{"formula": "zinc-blende SeZn", "xc": "PBE", "volume [Å³ per atom]": 23.5, "lab value": "volume 22.55 Å³/atom (diffraction)"}
{"formula": "monoclinic O₆SSn₃", "sg": "P2₁/m, No. 11", "xc": "rev-vdW-DF2", "volume [Å³ per atom]": 15.5}
{"formula": "rock-salt ZrN", "sg": "Fm-3m", "xc": "optB88-vdW", "bulk modulus [GPa]": 254, "lab value": "bulk modulus 216 GPa (single crystal, from measured single-crystal elastic constants)"}
{"formula": "tetragonal Cu₃MnN", "sg": "P4/mmm, No. 123", "xc": "r2SCAN", "remark": "not the ground state", "density of states within about 0.2 eV of the Fermi level [states/eV per atom]": 0.279, "spin polarisation near the Fermi level [%]": -53.54, "largest spin moment on one atom [μB]": 3.431}
{"formula": "orthorhombic O₃PdSr₂", "sg": "Immm, No. 71", "xc": "PET-OMat-S+D3(BJ) (machine-learned potential)", "remark": "without LO-TO splitting", "highest zone-center phonon [cm⁻¹]": 624}
{"formula": "orthorhombic As₂Si₄V₃", "sg": "C222, No. 21", "xc": "LDA", "remark": "doubtful: it includes the strain energy of another functional's geometry", "formation energy [eV per atom]": -0.41}
{"formula": "monoclinic Bi₂Ge₂SeTe₄", "sg": "Cm, No. 8", "case": "under biaxial strain of +1% in the (001) plane", "xc": "PBEsol", "longest distance from Se to its first shell of neighbours [Å]": 3.056, "strain normal to the (001) plane [%]": -0.378}
{"formula": "orthorhombic ordered Ge₀.₆₂₅Si₀.₃₇₅", "sg": "Pmm2, No. 25", "case": "-0.75% strain applied along the [100] axis", "xc": "r2SCAN", "longest distance from Ge to its first shell of neighbours [Å]": 2.450, "mean transverse strain [%]": 0.143}
{"formula": "CsCl-type AuLu", "xc": "r2SCAN", "density of states within about 0.2 eV of the Fermi level [states/eV per atom]": 0.459, "mean Fermi velocity [10⁵ m/s]": 7.843}
{"formula": "W3MoS8", "sg": "P-6m2", "xc": "PBE", "electron effective mass [electron masses]": 0.59}
{"formula": "triclinic AlGa₂InN₆Y₂", "sg": "P1, No. 1", "case": "+1.6% (001) biaxial strain, out-of-plane dimension fixed", "xc": "r2SCAN", "hole mass (harmonic mean over directions) [m_e]": 1.559}
{"formula": "monoclinic NbO₈Sc₂Ta", "sg": "C2, No. 5", "xc": "PBE", "volume [Å³ per atom]": 11.3}
{"formula": "monoclinic N₆Ti₅Zr", "sg": "C2/m, No. 12", "case": "under biaxial strain of +1% in the (001) plane", "xc": "SevenNet-l3i5 (machine-learned potential)", "volume [Å³ per atom]": 10.2}
{"formula": "hexagonal C₂MgSc₂", "sg": "P6̄m2, No. 187", "case": "+1% (0001) biaxial strain, out-of-plane dimension fixed", "xc": "PBE", "lowest optical phonon at the zone centre (negative if imaginary) [cm⁻¹]": 98.73}
{"formula": "hexagonal Br₂HfKP", "sg": "P6̄m2, No. 187", "xc": "PBEsol", "lattice constant a [Å]": 4.344, "lattice constant c [Å]": 9.260, "density [g/cm³]": 4.482, "mean distance to the nearest neighbour [Å]": 2.706}
{"formula": "S₂Zr", "case": "atomically thin sheet", "xc": "WC", "ionization energy [eV]": 6.39}
{"formula": "trigonal ordered Ta₀.₅Nb₀.₅N", "sg": "P3m1, No. 156", "case": "at p = 10 GPa", "xc": "PET-OMat-S (machine-learned potential)", "volume [Å³ per atom]": 12.8}
{"formula": "TaMo5", "sg": "Cmmm", "case": "+2% biaxial strain in the (001) plane, other dimensions held", "xc": "vdW-DF-cx", "remark": "doubtful: the average over energy may be far from the value at the Fermi level itself, and can even change the other way", "density of states within about 0.2 eV of the Fermi level [states/eV per atom]": 0.554}
{"formula": "tetragonal ordered Mg₀.₈Zn₀.₂O", "sg": "I4/m, No. 87", "xc": "MACE-MPA-0 (machine-learned potential)", "elastic constant C44 [GPa]": 123.6}
{"formula": "orthorhombic CoFeNiPd", "sg": "Pmmm, No. 47", "xc": "PBEsol", "density of states within about 0.2 eV of the Fermi level [states/eV per atom]": 0.727, "mean Fermi velocity [10⁵ m/s]": 3.251, "spin polarisation near the Fermi level [%]": -61.29, "largest spin moment on one atom [μB]": 2.850}
{"formula": "InGaAl2Sb4", "sg": "P-4m2", "xc": "PET-OMat-S (machine-learned potential)", "remark": "without LO-TO splitting", "highest zone-center phonon [cm⁻¹]": 316}
{"formula": "VS2", "case": "sheet, +1% biaxial strain in its plane", "xc": "PBE", "lowest optical phonon at the zone centre (negative if imaginary) [cm⁻¹]": 192.9}
{"formula": "Ta5MoC6", "sg": "C2/m", "xc": "PET-OMat-S (machine-learned potential)", "remark": "without LO-TO splitting", "highest zone-center phonon [cm⁻¹]": 667}
{"formula": "InTe", "case": "atomically thin sheet", "xc": "r2SCAN", "ionization energy [eV]": 5.67}
{"formula": "GeSiO4", "sg": "I-4", "case": "-3% biaxial strain in the (001) plane", "xc": "PBE0", "calculated smallest direct gap [eV]": 7.434}
{"formula": "cubic SnTe", "xc": "HSE03", "calculated band gap [eV]": 0.00, "lab value": "band gap 0.18 eV"}
{"formula": "tetragonal ordered Hf₀.₂₅Zr₀.₇₅Se₂", "sg": "P4̄m2, No. 115", "xc": "r2SCAN+D3(BJ)", "hole mass (harmonic mean over directions) [m_e]": 0.312}
{"formula": "β-Sn", "sg": "I41/amd", "xc": "PW91", "lowest optical phonon at the zone centre (negative if imaginary) [cm⁻¹]": 46.31}
{"formula": "cubic Cl₆K₂Sn", "sg": "Fm3̄m, No. 225", "case": "at p = 1 GPa", "xc": "AM05", "volume [Å³ per atom]": 27.2, "lab value": "Cl6K2Sn (Fm-3m) at ambient pressure: volume 27.64 Å³/atom (diffraction)"}
{"formula": "Sr3ZrSn2O9", "sg": "Cmmm", "case": "-1% biaxial strain in the (010) plane", "xc": "SCAN", "hole mass (harmonic mean over directions) [m_e]": 1.149}
{"formula": "Hf3ZrO8", "sg": "P-4m2", "xc": "PBE", "calculated band gap [eV]": 4.36}
{"formula": "HfB2", "sg": "P6/mmm", "case": "on the lattice of NbB2", "xc": "PW91", "density of states within about 0.2 eV of the Fermi level [states/eV per atom]": 0.092}